DFT results

Task: estimate the DFT-r2SCAN result for tetragonal Mn2Fe2CoNi in P4mm (superlattice with a 1 + 1 repeat) (remark: doubtful: it includes the strain energy of another functional's geometry).
Answer: formation energy per atom 0.0 eV/atom

Q: What does PBE+D3(BJ) give for an ultrathin sheet of PtSSe?
A: The computed direct gap E_g,dir is 1.655 eV.

Q: What does DFT-PBE give for orthorhombic MoNiCuIr in Pmmm?
A: The formation energy per atom is 0.1 eV/atom.

Q: What does DFT-PBE give for Nb6IrAu in Pm-3 (1 + 1 superlattice)?
A: The atomic volume is 18 Å³ per atom.

Task: estimate the DFT-PBE result for SrGaSi in Pmma (1 + 1 superlattice).
Answer: electronic density of states near the Fermi level (within about 0.4 eV) 0.441 states/eV per atom

Q: What does DFT (LDA) give for an ultrathin sheet of NbSe2?
A: The vacuum work function is 5.8 eV.

Q: What does revPBE+D3(BJ) give for tetragonal CsKSn2I6 in P4/mmm (superlattice with a 1 + 1 repeat)?
A: The CBM effective mass is 0.10 m_e.

Task: estimate the DFT-r2SCAN result for orthorhombic ZrMoGe2Si2 in Amm2.
Answer: crystallographic density D_x 6.846 g/cm³, average nearest-neighbor distance 2.735 Å, cell length a 4.726 Å, lattice parameter b 4.755 Å, lattice constant c 8.388 Å and average distance from Mo to its 10 nearest neighbors 2.760 Å

Q: What does SevenNet-0 (machine-learned potential) give for orthorhombic Cu2CoSn in Cmcm?
A: The shear modulus (VRH average) is 31.99 GPa, the isotropic Young's modulus in the Voigt–Reuss–Hill (VRH) scheme is 88.34 GPa and the maximum zone-centre vibrational frequency of the computational cell is 228.2 cm-1.

Q: What does DFT-r2SCAN give for tetragonal NaBiTe2 in I4_1/amd (remark: doubtful)?
A: The harmonic average of the effective mass of holes over crystal directions is 0.723 m_e.

Task: estimate the MACE-MPA-0+D3(BJ) (machine-learned potential) result for monoclinic GeSnO4 in P2_1/m (remark: doubtful).
Answer: formation energy per atom -1.8 eV/atom

Measurements on HgSe (F-43m) find a volume of 28.07 Å³/atom (diffraction).
Q: What does Stillinger-Weber (force field) give for wurtzite HgSe in P6_3mc?
A: The atomic volume is 28 Å³ per atom.

When W (Im-3m) is measured, the volume is 15.85 Å³/atom (298 K, diffraction).
Task: estimate the DFT-r2SCAN result for W in Im-3m.
Answer: atomic volume 16 Å³ per atom

Q: What does optB86b-vdW give for monoclinic PdRuCo8 in P2/c (superlattice with a 2 + 2 repeat)?
A: The electronic density of states near the Fermi level (within about 0.4 eV) is 1.389 states/eV per atom, the DOS spin polarization near E_F is -29.35 % and the maximum local spin moment is 1.597 μ_B.

Q: What does DFT-PBEsol give for hexagonal HfTi in P-6m2 (superlattice with a 1 + 1 repeat)?
A: The atomic volume is 19 Å³ per atom.

Q: What does PET-OMat-S+D3(BJ) (machine-learned potential) give for an ultrathin sheet of GaTe (two monolayers in the same orientation, tellurium above tellurium)?
A: The interlayer binding energy of the bilayer is 0.176 J/m².

Task: estimate the DFT (LDA) result for an ultrathin sheet of WTe2 (2L, θ = 0°, Te-over-hollow registry) (remark: doubtful).
Answer: electron affinity (EA) 3.9 eV

Task: estimate the MACE-MPA-0 (machine-learned potential) result for cubic BaTaO3 in Pm-3m.
Answer: atomic volume 14 Å³ per atom

Q: What does LDA+SOC give for an ultrathin sheet of ZrS2 (parallel bilayer, S-on-Zr stacking)?
A: The computed band-gap energy is 0.7 eV.

Task: estimate the DFT-r2SCAN result for tetragonal ScNbRuFe in P4mm (remark: doubtful: it includes the strain energy of another functional's geometry).
Answer: formation energy per atom -0.3 eV/atom

Q: What does DFT-PBEsol give for trigonal AlInGa2Sb4 in P3m1 (superlattice with a 1 + 1 repeat)?
A: The crystallographic density D_x is 5.274 g/cm³, the average nearest-neighbor distance is 2.677 Å, the cell length a is 4.390 Å, the lattice constant c is 14.49 Å, the average distance from In to its 4 nearest neighbors is 2.772 Å and the average distance from Al to its 4 nearest neighbors is 2.682 Å.

Q: What does MACE-MPA-0 (machine-learned potential) give for tetragonal FeCoNi in I4mm?
A: The atomic volume is 11 Å³ per atom.

Q: What does PBE+D3(BJ) give for AgInS2 in P-4m2 (remark: doubtful: it includes the strain energy of another functional's geometry)?
A: The formation energy per atom is -0.5 eV/atom.

Q: What does DFT-PBEsol give for orthorhombic CsSnClIBr in Pmmm (superlattice with a 1 + 1 repeat)?
A: The crystallographic density D_x is 4.272 g/cm³, the average nearest-neighbor distance is 3.093 Å, the cell length a is 4.386 Å, the lattice parameter b is 8.033 Å, the lattice constant c is 10.90 Å and the average distance from I to its 2 nearest neighbors is 3.121 Å.

Q: What does PET-OMat-S (machine-learned potential) give for Ru2RhNiAl4 in Pmm2?
A: The atomic volume is 13 Å³ per atom.

Q: What does DFT-HSE06 give for an ultrathin sheet of SnS2 (double layer, interlayer rotation 180°, S at the Sn top site)?
A: The electron affinity (EA) is 5.0 eV.

Q: What does DFT-HSE06 give for a sheet of MoSSe (two layers, turned 180°, S over a hollow) (remark: doubtful)?
A: The electron affinity (EA) is 3.5 eV.

Q: What does DFT (LDA) give for an ultrathin sheet of HfSTe (double layer, interlayer rotation 180°, Te at the Hf top site) (remark: doubtful)?
A: The vacuum work function is 5.0 eV.

Q: What does WC give for Ta2Nb4C3N3 in Pm (1 + 1 superlattice) (remark: doubtful: it includes the strain energy of another functional's geometry)?
A: The formation energy per atom is -0.8 eV/atom.

Q: What does DFT-PBE give for orthorhombic Sc4AlInN6 in Pmmm (superlattice with a 1 + 1 repeat)?
A: The crystallographic density D_x is 4.948 g/cm³, the average nearest-neighbor distance is 2.210 Å, the cell length a is 3.170 Å, the lattice parameter b is 4.527 Å, the lattice constant c is 9.486 Å and the average distance from In to its 6 nearest neighbors is 2.299 Å.

Task: estimate the DFT-PBE result for tetragonal Sr2Pd4As2SbP in P4mm (superlattice with a 2 + 2 repeat).
Answer: formation energy per atom -0.8 eV/atom

Task: estimate the DFT (LDA) result for monoclinic Sn2Ge2SeSTe2 in Pm (superlattice with a 2 + 2 repeat) (remark: doubtful: it includes the strain energy of another functional's geometry).
Answer: formation energy per atom -0.2 eV/atom